{"compound": "tetragonal ScMgNO", "space_group": "P4/mmm, no. 123", "system": "at p = 3 GPa", "method": "r2SCANh", "theoretical band gap Eg [eV]": 1.95}
{"compound": "orthorhombic Ga2In2YN5", "space_group": "Imm2, no. 44", "method": "BEEF-vdW", "volume per atom [Å³/atom]": 14.8}
{"compound": "CoPS4", "space_group": "C2/m", "method": "r2SCAN+rVV10", "mean distance d_avg of the 6 nearest atoms from the P site [Å]": 2.256}
{"compound": "cubic Zn3MgTe4", "space_group": "P-43m, no. 215", "method": "HISS", "theoretical band gap Eg [eV]": 2.69, "experiment": "Zn3MgTe4 (alloy, F-43m): band gap = 2.4 eV (UV-vis-NIR transmittance)"}
{"compound": "orthorhombic HfGeO4 (hafnium germanate)", "space_group": "Cmmm, no. 65", "system": "ε_biax = +1% in the (001) plane", "method": "DFT (r2SCAN)", "distance from O to its farthest first-shell neighbor [Å]": 2.113, "strain perpendicular to the (001) plane [%]": -0.616}
{"compound": "tetragonal CdO (cadmium oxide)", "space_group": "I4/m, no. 87", "method": "DFT (PBEsol)", "remark": "without LO-TO splitting", "highest Γ-point phonon frequency [cm⁻¹]": 540, "experiment": "CdO (rocksalt, Fm-3m): highest zone-centre phonon = 262 cm⁻¹ (infrared measurements)"}
{"compound": "monoclinic AlNaS2", "space_group": "C2, no. 5", "method": "hybrid DFT (HSE06)", "theoretical lowest direct band-gap energy E_dir [eV]": 4.453}
{"compound": "B2NP", "space_group": "P-4m2", "system": "+2% biaxial strain in the (001) plane", "method": "GFN1-xTB (tight binding)", "volume per atom [Å³/atom]": 9.1}
{"compound": "trigonal MoNbTa2P4", "space_group": "P3m1, no. 156", "method": "PET-MAD-S 1.6 (machine-learned potential)", "remark": "without LO-TO splitting", "highest Γ-point phonon frequency [cm⁻¹]": 410}
{"compound": "trigonal InLiCs2Cl6", "space_group": "P-3m1, no. 164", "method": "DD-r2SCANH+SOC", "theoretical lowest direct band-gap energy E_dir [eV]": 7.171}
{"compound": "tetragonal Ni2RuTi", "space_group": "P4/mmm, no. 123", "method": "DFT (r2SCAN)", "volume per atom [Å³/atom]": 12.3}
{"compound": "cubic WSe3 (tungsten triselenide)", "space_group": "Im-3, no. 204", "method": "PET-OMAD-S (machine-learned potential)", "E_f [eV/atom]": -0.15}
{"compound": "chalcopyrite copper indium sulfide", "space_group": "I-42d, no. 122", "system": "ε_biax = -2% in the (100) plane", "method": "DFT (r2SCAN)", "volume per atom [Å³/atom]": 20.9, "experiment": "unstrained CuInS2 (I-42d): volume = 21.20 Å³/atom (diffraction)"}
{"compound": "orthorhombic In6Sb2SeS3", "space_group": "Amm2, no. 38", "method": "DFT (PBEsol)", "remark": "doubtful: the cell and its end members may not have kept one structure", "alloy formation enthalpy from the I4/mmm parent compounds In3SbSe2 and In3SbS2 [meV/atom]": 1.245}
{"compound": "cubic Mg3NBi", "space_group": "Pm-3m, no. 221", "system": "at p = 15 GPa", "method": "r2SCAN50", "theoretical lowest direct band-gap energy E_dir [eV]": 3.914}
{"compound": "tetragonal SbOBr (antimony oxybromide)", "space_group": "P4/nmm, no. 129", "method": "hybrid DFT (HSE06)", "remark": "doubtful: it relaxed to a cell whose proportions differ from the given one's by over 8%", "theoretical lowest direct band-gap energy E_dir [eV]": 3.413}